Simulation summary

orthorhombic Ir2Nb3Zr3 (Pmm2) (using the Ti3Nb3Ir2 cell parameters) was studied in DFT-r2SCAN, where its mean nearest-neighbour distance equals 2.590 angstrom and its average nearest-neighbor distance at the 14-coordinate Zr site equals 2.949 angstrom.
Within DFT-r2SCAN, tetragonal GaLiO2 (I41/amd) is found to have a mean atomic volume of 9 Å3/atom. Experiment gives GaLiO2 (Pna21) a volume of 10.75 Å³/atom (diffraction).